formula; space group; case; experiment; functional; computed bandgap energy [eV]
4H(b)-tantalum diselenide; -; -1.6% uniaxial strain along [11-20]; unstrained TaSe2 (2H, P63/mmc): band gap = 0 eV (a metal, no gap); r²SCAN+D3(BJ); 0.00
BeZnTe2; Pm, #6; -; -; GLLB-SC; 2.85
tungsten ditelluride; P-6m2, #187; -1.5% biaxial strain in the (0001) plane; WTe2 (1T' monolayer, Pmn21): band gap = 0.06 eV (monolayer, film, ARPES); rev-vdW-DF2; 0.86
CaCoS2O8; C2/m, #12; -; -; DFT-PBEsol; 0.34
MnNi5; P-62m; -2.25% biaxial strain in the (0001) plane, other dimensions held; -; DFT-PBEsol; 0.00
LiZnSeH; R-3m, #166; -; -; PBEsol0; 3.77
MgCdHg2Se4; P-1, #2; -; -; DFT-HSE06; 2.06
Sn2Re2Se5Te3; P3m1, #156; -; -; HSE12s; 0.00
NbCr3C2N2; C2/m, #12; -; -; DFT-HSE06; 0.00
TiGeO4; I-4m2, #119; -; -; GW (G0W0 from PBE); 4.39
Ba2PdNiSb2; P-6m2, #187; -1.2% biaxial strain in the (0001) plane; -; DFT-HSE06; 0.00
MgCu2GeTe4; Amm2, #38; -; -; optPBE-vdW; 0.00